Calculated properties

HSE12s run on orthorhombic CsNa₂Bi (Pmmn), on the lattice of RbNa2Bi finished: calculated smallest direct gap = 0.660 eV
evGW0@r2SCAN run on monoclinic C₂F₆O (P2₁/m) finished: calculated smallest direct gap = 10.58 eV
MN15 run on rhombohedral ordered Zn₀.₂₅Hg₀.₇₅S (R3m) finished: calculated smallest direct gap = 2.165 eV
evGW@r2SCAN run on monoclinic La₂SSe₂ (C2/m) finished: calculated smallest direct gap = 3.600 eV
vdW-DF2 run on trigonal Ti₂Sn₃S₆Se₄ (P3m1) finished: calculated smallest direct gap = 0.284 eV
sX-LDA run on Ca5Se4Te (I4/m) finished: calculated smallest direct gap = 2.996 eV
HSE06 run on LuOF (R-3m), on the lattice of DyOF finished: calculated smallest direct gap = 6.614 eV
r²SCAN run on tetragonal Sr₂AlTaO₆ (P4/mmm), started as P4/mmm (form 1) finished: calculated smallest direct gap = 3.363 eV
MN12-SX run on KNa2YCl6 (R3), -1.5% biaxial strain in the (0001) plane finished: calculated smallest direct gap = 6.271 eV
HSEsol run on triclinic Ge₂BiSbTe₅ (P1) finished: calculated smallest direct gap = 0.443 eV
HSE06 run on orthorhombic Ag₂POF₅ (Imm2) finished: calculated smallest direct gap = 3.781 eV
revM11 run on Rb3TaSeTe3 (R3m), on the lattice of K3TaSeTe3 finished: calculated smallest direct gap = 6.336 eV
HSE06 run on c-BN, +1.2% shear strain between [110] and [001] finished: calculated smallest direct gap = 10.44 eV, median energy of the optical transitions = 14.39 eV, energy relative to the unstrained cell = 1.263 meV/atom, shear stress = 5.791 GPa [experiment: BN (hexagonal (layered), P63/mmc): smallest direct gap = 6.42 eV (film, 300 K, photocurrent excitation spectroscopy)]
evGW0@r2SCAN run on cubic Ti₄Co₃IrP₄ (P4̄3m), on the lattice of Ti4Co3IrAs4 finished: calculated smallest direct gap = 1.774 eV, median energy of the optical transitions = 4.133 eV
PBEsol run on monoclinic In₂O₃ (C2/m), at 10 GPa finished: calculated smallest direct gap = 0.975 eV [experiment: In2O3 (cubic bixbyite, Ia-3) at ambient pressure: band gap = 2.9 eV]
HSE06 run on chalcopyrite AgGaS2 (I-42d), -1.6% biaxial strain in the (100) plane finished: calculated smallest direct gap = 2.317 eV, hole mass (harmonic mean over directions) = 0.574 m_e, energy relative to the unstrained cell = 2.613 meV/atom, mean in-plane stress, positive in tension = -1.126 GPa [experiment: unstrained AgGaS2 (I-42d): band gap = 2.56 eV]
HSE06 run on monoclinic MgSnSi₂O₇ (C2) finished: calculated smallest direct gap = 5.506 eV, median energy of the optical transitions = 13.67 eV
r2SCANh run on chalcostibite CuSbS₂, at 4.5 GPa finished: calculated smallest direct gap = 1.875 eV [experiment: CuSbS2 (Pnma) at ambient pressure: smallest direct gap = 1.45 eV (powder, diffuse reflectance)]
PBEsol+D3 run on trigonal LuCuMgAs₂ (P3m1) finished: calculated smallest direct gap = 1.052 eV
sX-LDA run on argyrodite Li₆PO₅Cl finished: calculated smallest direct gap = 6.772 eV
DD-RSH-CAM run on monoclinic C₄S₆ (P2₁/c), -1% biaxial strain in the (010) plane finished: calculated smallest direct gap = 3.302 eV
DD-r2SCANH run on CuGaClBr3 (P1) finished: calculated smallest direct gap = 4.479 eV
DD-r2SCANH run on orthorhombic Li₂SiS₃ (Cmc2₁) finished: calculated smallest direct gap = 5.243 eV
DD-RSH-CAM run on rhombohedral Al₇As₄Sb₃ (R3) finished: calculated smallest direct gap = 2.417 eV
PBEsol run on orthorhombic ordered Sc₀.₂₅Ga₀.₅Al₀.₂₅N (Pmm2) finished: calculated smallest direct gap = 2.701 eV
r2SCAN+rVV10 run on triclinic C₁₀H₁₀Cl₂HgN₆O₂ (P1̄), at 1.5 GPa finished: calculated smallest direct gap = 2.337 eV
evGW@r2SCAN run on TlI-type SnS, -1% biaxial strain in the (010) plane finished: calculated smallest direct gap = 1.392 eV [experiment: unstrained SnS (orthorhombic, Pnma): smallest direct gap = 1.3 eV (bulk)]
RS-DDH+SOC run on PbZrO3 (Amm2), +3% shear strain between [100] and [010] finished: calculated smallest direct gap = 3.969 eV
r²SCAN run on orthorhombic Ag₂PdF₃Br (Amm2) finished: calculated smallest direct gap = 0.971 eV
DD-r2SCANH+SOC run on monoclinic ordered IrI₂.₅Br₀.₅ (Cm) finished: calculated smallest direct gap = 2.498 eV
HSE12s run on ordered SnSe₀.₅Te₀.₅, ultrathin sheet, +1% biaxial strain in its plane finished: calculated smallest direct gap = 1.296 eV, hole mass (harmonic mean over directions) = 0.228 m_e
LDA run on rhombohedral ordered AlP₀.₂Sb₀.₈ (R3m), +1% biaxial strain in the (0001) plane finished: calculated smallest direct gap = 0.270 eV